r²SCAN+D4 gives PtAu<sub>2</sub>Cl<sub>4</sub> (space group C2/m, no. 12) a density ρ of 7.21 g/cm³ and an energy above the lowest-energy combination of other phases of 37 meV per atom.
When FeAsO4 (monoclinic, P21/c) is measured, the density is 4.32 g/cm³ (single crystal, specific gravity). r²SCAN+U predicts that FeAsO<sub>4</sub> (ferric arsenate) (space group F-43m, no. 216) has a density ρ of 2.42 g/cm³ and an energy above the lowest-energy combination of other phases of 96 meV per atom.
r²SCAN+U gives NaTeO<sub>2</sub>Cl (space group Cmcm, no. 63) a magnetic moment per atom of 0.0 μB/atom.
r2SCAN gives BaCuCrS<sub>3</sub> (space group Cmcm, no. 63) a V/N of 20 Å³/atom.
When ZrVF6 (Fm-3m) is measured, the volume is 16.74 Å³/atom (diffraction). r²SCAN+rVV10 predicts that ZrVF<sub>6</sub> (space group R-3, no. 148) has a V/N of 14 Å³/atom.
HSE06 gives MnTaO3F (space group Cc) a magnetic moment per atom of 0.0 μB/atom.
r²SCAN+rVV10 gives BaRu<sub>2</sub>O<sub>7</sub> (space group C2, no. 5) a formation energy of -1.3 eV atom⁻¹.
r2SCAN gives Ba<sub>3</sub>Mn<sub>2</sub>Hg<sub>2</sub>As<sub>2</sub> (space group I4/mmm, no. 139) a maximum local magnetic moment of 3.90 μ_B, a J<sub>s</sub> of 0.00 T, an absolute value of the spin polarization at E<sub>F</sub> of 0.0 % and a lowest energy among non-FM spin configurations, referenced to FM of -309 meV per magnetic atom.